DFT results

compound  symmetry  case  functional  remark  result  experiment
chalcopyrite CuTlSe2 (110)  -  4.1 Å slab  PBEsol  -  E_vac − E_CBM 4.65 eV  -
orthorhombic LaTiGe2  Cmcm  -  r2SCAN  doubtful: it includes the strain energy of another functional's geometry  ΔHf -0.75 eV atom⁻¹  -
tetragonal Si5GeN8  I-4  indium substitutional on silicon (In_{Si}) (site 2 of 2), 10% In doping  r2SCAN  -  lattice parameter a 6.556 Å; c 6.690 Å; average distance from the impurity site to the 4 nearest atoms 2.090 Å; change in average atomic volume 4.552 %  -
tetragonal AlIn  P4/mmm  -  PBEsol  -  density 5.552 g/cm^3; average nearest-neighbour interatomic distance 3.017 Å; average distance between In and its 12 nearest neighbours 3.112 Å; average distance between Al and its 12 nearest neighbours 3.112 Å  -
cuprite copper(I) oxide (111)  -  10.0 Å slab  vdW-DF-C09  -  E_vac − E_VBM 4.93 eV  ionisation energy 5.78 eV ((111) face, 90 K, 6 eV laser photoemission)
tetragonal InGa2B2P5 (100)  I-4m2  7.2 Å slab  PBE+D3(BJ)  doubtful: it includes the strain energy of another functional's geometry  surface energy σ 1.02 J m⁻²  -
trigonal GaAlN2  P3m1  neutral aluminum interstitial (Al_{i}), relative to the pure elements, supercell of 36 atoms  PBEsol  -  ΔEf 7.31 eV  -
ScAl5N6  C2/m  (010) surface, 8.8 Å film  r2SCAN  -  E_vac − E_VBM 4.85 eV  -
tetragonal zirconium dioxide (101)  -  11.8 Å slab  rigid-ion Morse (force field)  doubtful  surface energy σ 1.58 J m⁻²  ZrO2 (tetragonal, P42/nmc): mean surface energy 0.9 J/m² (nanostructure, surface enthalpy, nanocrystalline samples, area from XRD crystallite size, oxide melt solution calorimetry)
PtAl  P4/mmm  (110) surface, 6.8 Å film  PBE  -  surface energy σ 0.91 J m⁻²  -
monoclinic YAl3N4 (100)  C2/m  14.8 Å slab  HSE06@PBE  -  theoretical smallest valence-to-conduction band gap at the same k-point 2.213 eV  -
Bi2Te2Se  R-3m  sheet, 3 layers  PBE0@PBE  -  E_vac − E_CBM 4.37 eV  -